## monoclinic HfO₂ (P2₁/c), neutral O monovacancy (V_O) (3-fold site), 24-atom cell
HSE06@PBE results
calculated widest gap near the Fermi level: 3.617 eV
calculated gap between filled and empty levels: 1.901 eV
experimental value: undoped HfO2 (monoclinic, P21/c): band gap = 5.7 eV

## ordered Mg₀.₅Zn₀.₅Sn₀.₅Ge₀.₅O₃ (R3)
DFT (PBE) results
volume: 11.0 Å³/atom

## BeFeCoSi (F-43m)
DFT (PBEsol) results
volume: 9.4 Å³/atom

## ordered Ta₃Sn₀.₅Ge₀.₅ (Pm-3), neutral Ge monovacancy (V_Ge), 32-atom cell
DFT (PBEsol) results
density of states within about 0.4 eV of the Fermi level: 0.990 states/eV per atom

## cubic SnTe, neutral Te monovacancy (V_Te), 32-atom cell
DFT (r2SCAN) results
mean outward shift of the defect site's first shell of neighbours: -0.221 Å
largest shift of a host atom: 0.643 Å

## ordered Sn₀.₂₅Si₀.₂₅Ge₀.₅ (Pmn2₁), (100) facet, 10.3 Å film, hydrogen-capped
DFT (PBEsol) results
calculated band gap: 0.86 eV

## K₂PdBr₄ (P4/mmm), substitutional Sb impurity at the Pd site (Sb_Pd), 12.5% Sb
r2SCAN+D3(BJ) results
calculated widest gap near the Fermi level: 0.885 eV
calculated gap between filled and empty levels: 0.475 eV
experimental value: undoped K2PdBr4 (P4/mmm): optical gap = 1.82 eV (single crystal, 8 K, optical absorption)

## B2 IrAl (Pm-3m)
DFT (LDA) results
density of states within about 0.4 eV of the Fermi level: 0.256 states/eV per atom

## Si5C3Ge2 (C2), neutral C-on-Ge antisite, 30-atom cell
DFT (PBEsol) results
mean outward shift of the defect site's first shell of neighbours: -0.317 Å
largest shift of a host atom: 0.350 Å

## AlB2-type CrB₂, (11-20) facet, 5.9 Å film
DFT (PBEsol) results
work function: 5.62 eV
experimental value: CrB2 (P6/mmm): work function = 3.18 eV

## gamma-TaNO, (001) facet, 12.8 Å film
SevenNet-0 (machine-learned potential) results
surface energy: 1.06 J/m2

## ordered Ga₀.₂Al₀.₈As (I-4), (100) facet, 9.0 Å film
hybrid DFT (HSE06) results
calculated smallest direct gap: 1.082 eV

## InTe (P6₃/mmc), substitutional Pb impurity at the In site (Pb_In), under -1.2% of biaxial strain in the (0001) plane, 1 in 16
DFT (LDA) results
remark: doubtful: it includes the strain energy of another functional's geometry
substitution energy: 0.93 eV

## CdMnCl4 (P2/m), sheet, 2 layers
r2SCAN+rVV10 results
magnetic moment: 0.83 μB/atom

## ordered Nb₀.₅Ta₀.₅Mo (Fm-3m), (110) facet, 6.8 Å film
DFT (PBEsol) results
density of states within about 0.2 eV of the Fermi level: 1.145 states/eV per atom

## InGaO₃ (R32)
MACE-MPA-0+D3(BJ) (machine-learned potential) results
formation energy: -1.90 eV/atom

## CuPt-ordered In₀.₅Al₀.₅P, (11-20) facet, 4.0 Å film
DFT (PBEsol) results
electron affinity: 3.79 eV

## Hf₂Si (I4/mcm), (101) facet, 10.0 Å film
DFT (LDA) results
mean distance to the nearest neighbour: 2.671 Å
distance between the film's outermost nuclei: 8.470 Å
shortest distance between two atoms: 2.579 Å

## Sr2InAl7 (C2), neutral Sr vacancy, 30-atom cell
DFT (r2SCAN) results
mean outward shift of the defect site's first shell of neighbours: -0.025 Å
largest shift of a host atom: 0.138 Å

## alpha-W, substitutional vanadium atom, 1 in 32
DFT (PBEsol) results
density of states within about 0.4 eV of the Fermi level: 0.452 states/eV per atom

## Au (I4/mmm), neutral Au vacancy, under +1.6% of biaxial strain in the (001) plane, 27-atom cell, from the pure elements
revPBE+D3(BJ) results
remark: doubtful: it includes the strain energy of another functional's geometry
formation energy: 1.11 eV
experimental value: Au (Fm-3m): vacancy formation energy = 0.94 eV (monovacancy formation enthalpy, quenching)

## Hf₄Zr₂C₅N (Pm)
PW91 results
calculated band gap: 0.00 eV

## ordered ZnS₀.₅Se₀.₂₅Te₀.₂₅ (Cm), (010) facet, 4.0 Å film
DFT (PBE) results
surface energy: 0.22 J/m2

## HfTi₂V₂N₅ (Immm), (001) facet, 7.5 Å film
PET-MAD-S 1.6 (machine-learned potential) results
surface energy: 3.03 J/m2

## Ga₂CO (P3m1), (11-20) facet, 5.0 Å film
WC results
remark: doubtful
density of states within about 0.2 eV of the Fermi level: 0.141 states/eV per atom

## ordered CuIn₀.₅Ga₀.₅O₂ (P-3m1), neutral Li interstitial (Liᵢ), 32-atom cell, from the pure elements
MACE-MPA-0+D3(BJ) (machine-learned potential) results
formation energy: -0.86 eV

## Pt₃Al (I4/mcm)
PET-OMAD-S (machine-learned potential) results
formation energy: -0.71 eV/atom
experimental value: Pt3Al (P4/mbm): formation enthalpy = -280 kJ/mol, or -0.7255 eV/atom (quoted from the de Boer 1988 and Pretorius 1991 compilations)

## Zn₆S₂Se₃Te (P3m1), substitutional Sb impurity at the Se site (Sb_Se) (site 1 of 3), 1 in 9
r2SCAN+D4 results
remark: doubtful: it includes the strain energy of another functional's geometry
substitution energy: 2.66 eV

## MAX-phase Ti₂AlN, (11-20) facet, 6.0 Å film
DFT (r2SCAN) results
surface energy: 2.35 J/m2

## GeSi2N4 (Imma), C substituting for N (next to 1 Ge and 3 Si), 1 in 16
DFT (r2SCAN) results
net spin moment of the cell: 0.999 μB
largest spin moment on one atom: 0.313 μB

## CoCuTe₄ (P2₁/c), (001) facet, 12.7 Å film
vdW-DF results
remark: doubtful: it includes the strain energy of another functional's geometry
surface energy: 0.22 J/m2

## ordered Sn₀.₅Si₀.₅Pb (P3m1)
PET-OMAD-S (machine-learned potential) results
volume: 33.7 Å³/atom